First-principles data

[r²SCAN] MgCdS2 [P3m1], (11-20) surface, 4.1 Å film: mean distance to the nearest neighbour = 2.393 Å, distance between the film's outermost nuclei = 2.478 Å, shortest distance between two atoms = 2.365 Å
[GFN1-xTB (tight binding)] Si2CGe [P3m1], neutral Ge vacancy (site 3 of 3), 36-atom cell: density of states within about 0.4 eV of the Fermi level = 0.120 states/eV per atom
[GGA-PBEsol] NbTiBa2O6 [Cmmm], substitutional P on the O site (P_O) (next to 2 Ti), 1 of 18 replaced: substitution energy = 5.97 eV
[PET-OMat-S (machine-learned potential)] IrTiZr2Hf4Si8 [Pm]: transverse speed of sound in a polycrystal = 3.012 km/s, elastic Debye temperature = 391.6 K
[TPSS] AlSc3O6 [R3]: volume = 11.0 Å³ per atom
[r²SCAN] SnHfO4 [Pnc2], (010)-oriented surface, film thickness 9.8 Å: mean distance to the nearest neighbour = 2.001 Å, distance between the film's outermost nuclei = 9.426 Å, shortest distance between two atoms = 1.921 Å
[PW91] BiTl2SbTe4 [P-1], substitutional Zn on the Tl site (Zn_Tl), 1 of 8 replaced (remark: doubtful: it includes the strain energy of another functional's geometry): substitution energy = 1.31 eV
[GGA-PBE] PdPt3GeSi3 [Pm], substitutional As on the Si site (As_Si) (next to 1 Pd, 5 Pt and 2 Si), 1 of 12 replaced (remark: doubtful: it includes the strain energy of another functional's geometry): substitution energy = 0.89 eV
[DFT-LDA] trigonal Te [P3121]: volume = 31.3 Å³ per atom [measured: volume 33.99 Å³/atom (diffraction)]
[DFT-LDA] Ta3VSe8 [C2/m]: density of states within about 0.4 eV of the Fermi level = 0.444 states/eV per atom
[GGA-PBE] CuAgNa2O4 [Pm], neutral Ag vacancy (V_Ag), biaxially strained by +0.5% in the (100) plane (ordered-cell indices), supercell of 32 atoms (remark: doubtful): theoretical gap between filled and empty levels = 0.000 eV
[r²SCAN] ZrHfSSe2Te, 2D sheet: ionization potential = 5.33 eV